DFT results

rhombohedral InB₄N₅ in R3m, No. 160 by HSE06 hybrid DFT → theoretical band gap 0.00 eV
tetragonal ZnPbBi₂ in P4/mmm, No. 123 by DFT-LDA → theoretical band gap 0.00 eV
MnGeO3 in R3c by PET-OMat-S (machine-learned potential) → volume 10.4 Å³ per atom; vs expt.: MnGeO3 (Pbca): volume = 12.20 Å³/atom (diffraction)
orthorhombic TaW in Cmmm, No. 65, uniaxial [010] strain of +2% by DFT (PBE) → longest distance from W to its first shell of neighbours 2.855 Å, mean transverse strain -0.626 %
hexagonal KSrCO₃F in P6̄m2, No. 187, +2% (0001) biaxial strain, out-of-plane dimension fixed by DFT (PBE) (remark: doubtful) → hole mass (harmonic mean over directions) 2.124 m_e
rhombohedral ordered Ga₁.₅Al₀.₅O₃ in R3, No. 146, (0001) biaxial strain, ε = -3% by GFN1-xTB (tight binding) → energy relative to the unstrained cell 18.53 meV/atom, mean in-plane stress, positive in tension -10.00 GPa
TiSTe, 2D sheet, in-plane strain: +3%, biaxial by PBE+SOC (remark: doubtful) → ionization energy 4.97 eV
rhombohedral W₄HfCN₄ in R3m, No. 160 by DFT (PBEsol) → volume 10.3 Å³ per atom
monoclinic ordered LiGa₀.₅In₀.₅O₂ in C2/m, No. 12 by DFT (PBEsol) → volume 9.9 Å³ per atom
monoclinic HfNbCN in C2, No. 5 by r2SCAN+D3(BJ) → volume 11.4 Å³ per atom
tetragonal SrC₂ in I4/mmm, No. 139 by PET-OMAD-S (machine-learned potential) (remark: without LO-TO splitting) → highest zone-center phonon 1856 cm⁻¹; vs expt.: highest zone-centre phonon = 1850 cm⁻¹ (powder)
monoclinic ZnSnO₃ in C2/m, No. 12 by MACE-MPA-0 (machine-learned potential) (remark: without LO-TO splitting) → highest zone-center phonon 630 cm⁻¹
La2GaInO6 in P4/mmm by DFT-LDA → density 7.419 g/cm³, mean distance to the nearest neighbour 2.099 Å, lattice constant a 3.983 Å, lattice constant c 7.878 Å, mean distance from the In site to its 6 nearest neighbours 2.024 Å
ordered Sn₀.₅Ge₀.₅Se, 2D sheet, in-plane strain: +2.4%, biaxial by HSEsol → theoretical smallest direct gap 1.788 eV
cubic Ru in Fm3̄m, No. 225 by DFT (PBE) → bulk modulus 307 GPa; vs expt.: Ru (P63/mmc): bulk modulus = 310.6 GPa (single crystal, 298 K, Reuss value from single-crystal elastic constants)
orthorhombic Ti₂FeAlO₆ in Pmm2, No. 25 by r2SCAN+rVV10 (remark: doubtful) → largest spin moment on one atom 3.804 μB
hexagonal ThRh₂ in P6₃/mmc, No. 194, under 1.5 GPa pressure by DFT (PBEsol) → density of states within about 0.2 eV of the Fermi level 0.259 states/eV per atom
MgZn3O4 in Amm2 by rigid-ion Morse (force field) → energy relative to the I-42m order 0.756 meV/atom
monoclinic YSc₆AlN₈ in Pm, No. 6 by SevenNet-l3i5 (machine-learned potential) → lowest optical phonon at the zone centre (negative if imaginary) 30.33 cm⁻¹
tetragonal perovskite KNbO₃ by DFT (PBEsol) (remark: without LO-TO splitting) → highest zone-center phonon 583 cm⁻¹; vs expt.: KNbO3 (orthorhombic perovskite, Amm2): highest zone-centre phonon = 602 cm⁻¹ (ceramic, 300 K, Raman scattering)
trigonal Hf₂NbO₆ in P3̄m1, No. 164, uniaxial [11̄00] strain of -1.5% by RPBE → density of states within about 0.2 eV of the Fermi level 0.658 states/eV per atom
tetragonal Sn₃ZnO₄ in P4mm, No. 99 by MACE-MPA-0 (machine-learned potential) (remark: doubtful: it includes the strain energy of another functional's geometry) → formation energy -1.33 eV per atom
hexagonal Cu₂ScAlO₄ in P6̄m2, No. 187, (112̄0) biaxial strain, ε = +1.5% by DFT (PBEsol) → volume 11.5 Å³ per atom
Fe3Co2Mn in P-3m1, +1% biaxial strain in the (10-10) plane by DFT-LDA → magnetic moment 2.06 μB per atom
monoclinic Sn₄AsF₄Cl in Cm, No. 8 by PBE0@PBE → theoretical smallest direct gap 1.713 eV
monoclinic InGaAl₄N₆ in Cm, No. 8 by DFT (PBEsol) → theoretical band gap 2.40 eV
orthorhombic GdY₂Zn₄Sn₄ in Immm, No. 71 by PBE+U → largest spin moment on one atom 6.960 μB
CdZnS2 in P3m1, -0.5% biaxial strain in the (0001) plane by PET-OMat-S (machine-learned potential) → energy relative to the unstrained cell 0.378 meV/atom, mean in-plane stress, positive in tension -0.528 GPa
CuPt in P4/mmm by DFT (PBE) → density of states within about 0.2 eV of the Fermi level 0.911 states/eV per atom, mean Fermi velocity 4.057 10⁵ m/s, energy relative to the CuPt type structure 38.66 meV/atom
B2 NiMn in Pm-3m by DFT-LDA → magnetic moment 2.08 μB per atom
tetragonal Li₂InCl₅ in I4/m, No. 87 by DFT (PBE) → lowest optical phonon at the zone centre (negative if imaginary) -113.7 cm⁻¹
tetragonal SrFeCO₂ in P4/mmm, No. 123, +1.5% axial strain along [001] at fixed cross-section by DFT (PBE) → mean distance to the nearest neighbour 2.099 Å, shortest distance from Sr to its first shell of neighbours 2.743 Å, longest distance from Sr to its first shell of neighbours 2.862 Å